Simulation summary

crystal; symmetry; case; functional; remark; cell volume per atom [Å3/atom]; expt.
TiTaSiGe; Pmn21; -; PBE; -; 16; -
wurtzite cadmium sulfide; -; +0.75% biaxial strain parallel to (0001); PBE; -; 26; unstrained CdS (P63mc): volume = 25.12 Å³/atom (diffraction)
barium stannate; Imma; relaxed from Pnma; SevenNet-l3i5 (machine-learned potential); -; 15; BaSnO3 (Pm-3m): volume = 13.87 Å³/atom (diffraction)
LiLaSb2O7; I-4m2; -4.5% biaxial strain parallel to (001); LDA; -; 13; -
Fe3Co7; Amm2; +1% biaxial strain parallel to (001); EAM (force field); -; 11; -
TaSbO5; Pm; -; PBEsol; -; 14; -
NbPb2CGe2; P3m1; -; PBE; -; 23; -
La2Tl; P63/mmc; -; r²SCAN; -; 33; -
KInS2; R-3m; -; r²SCAN; -; 24; KInS2 (C2/c): volume = 27.91 Å³/atom (diffraction)
cinnabar (mercury sulfide); -; -; PBE+D3(BJ); -; 23; volume = 23.55 Å³/atom (diffraction)
B1 iron(II) oxide; -; +1% biaxial strain parallel to (001); LDA; -; 9; unstrained FeO (Fm-3m): volume = 10.12 Å³/atom (298 K, diffraction)
NaReO4; I41/a; -; PBEsol; -; 14; -
Pt2PdNiSi4; Pm; +1% uniaxial deformation along [001]; PET-OMat-S (machine-learned potential); -; 15; -
TiWAs2; Imm2; -; rSCAN; -; 16; -
perovskite-type Mn4C; Pm-3m; -1% biaxial strain in the (111) plane; optB86b-vdW; doubtful; 10; -
HfNb3O8; Immm; -; PBE; -; 12; -